Calculated properties

According to r2SCAN meta-GGA, TaNbCN (Pm, #6) (uniaxial strain ∥ [100]: +3%, transverse dimensions constant) has a density of states within about 0.2 eV of the Fermi level of 0.503 states/eV per atom, an energy relative to the unstrained cell of 9.436 meV/atom and a uniaxial stress, positive in tension of 7.674 GPa.

At the SCAN level, orthorhombic OsB2 (Pmmn) (at 8 GPa) shows a density of states within about 0.2 eV of the Fermi level of 0.178 states/eV per atom.

According to r2SCAN meta-GGA, YScPb (I4/mmm) (-2.25% biaxial strain in the (001) plane, other dimensions held) has a density of states within about 0.2 eV of the Fermi level of 1.170 states/eV per atom, an energy relative to the unstrained cell of 13.97 meV/atom and a mean in-plane stress, positive in tension of -3.851 GPa.

At the DFT (PBE) level, rocksalt LuS shows a density of states within about 0.2 eV of the Fermi level of 0.410 states/eV per atom and a mean Fermi velocity of 9.541 10⁵ m/s.

At the DFT (PBEsol) level, TiBiFe2O6 (R3) (+3% biaxial strain in the (0001) plane) (remark: doubtful: the average over energy may be far from the value at the Fermi level itself, and can even change the other way) shows a density of states within about 0.2 eV of the Fermi level of 0.745 states/eV per atom.

According to DFT (PBEsol), orthorhombic WP2 has a density of states within about 0.2 eV of the Fermi level of 0.180 states/eV per atom.

According to DFT (PBE), FeCoNi2B4 (Pmm2, #25) (under +3% shear between [100] and [010]) has a density of states within about 0.2 eV of the Fermi level of 0.453 states/eV per atom, a spin polarisation near the Fermi level of 2.84 %, a largest spin moment on one atom of 1.222 μB, an energy relative to the unstrained cell of 3.377 meV/atom and a shear stress of 4.514 GPa.

According to DFT (PBE), PdFe (R-3m, #166) has a density of states within about 0.2 eV of the Fermi level of 0.829 states/eV per atom, a mean Fermi velocity of 3.958 10⁵ m/s, a spin polarisation near the Fermi level of -67.29 % and a largest spin moment on one atom of 2.926 μB. When PdFe (P4/mmm) is measured, the ordered moment is 3.01 μB (for Fe, extrapolated from room temperature to 0 K, by neutron diffraction).

At the PBE+D3 level, SbGaP2 (P3m1, #156) shows a density of states within about 0.2 eV of the Fermi level of 0.373 states/eV per atom.

At the DFT (PBEsol) level, Mn3Co3Ga2N2 (Pmmm, #47) (-2% isotropic strain within the (100) plane) shows a density of states within about 0.2 eV of the Fermi level of 0.809 states/eV per atom, a spin polarisation near the Fermi level of -0.34 %, a largest spin moment on one atom of 1.069 μB, an energy relative to the unstrained cell of 13.47 meV/atom and a mean in-plane stress, positive in tension of -11.41 GPa.

According to DFT-LDA, hexagonal CoNiP (P-62m) (remark: doubtful) has a density of states within about 0.2 eV of the Fermi level of 0.589 states/eV per atom.

According to DFT (PBE), PtPdSe4 (P2/m, #10) has a density of states within about 0.2 eV of the Fermi level of 0.348 states/eV per atom.

At the rVV10 level, TiNbN2 (P4/mmm, #123) (uniaxial strain ε = +2% along [100]) shows a density of states within about 0.2 eV of the Fermi level of 0.501 states/eV per atom, a mean Fermi velocity of 7.296 10⁵ m/s and a uniaxial stress, positive in tension of 5.426 GPa.

According to DFT (PBE), Hg3Bi2 (P-3m1, #164) has a density of states within about 0.2 eV of the Fermi level of 0.318 states/eV per atom.

According to PW91, CaIn (Pm-3m, #221) (uniaxial strain ε = +2% along [111]) has a density of states within about 0.2 eV of the Fermi level of 0.496 states/eV per atom, a mean Fermi velocity of 8.872 10⁵ m/s, an energy relative to the unstrained cell of 2.533 meV/atom and a uniaxial stress, positive in tension of 1.343 GPa.

At the DFT-LDA level, ordered Sn0.5Si0.125Ge0.375 (P3m1, #156) shows a density of states within about 0.2 eV of the Fermi level of 0.048 states/eV per atom.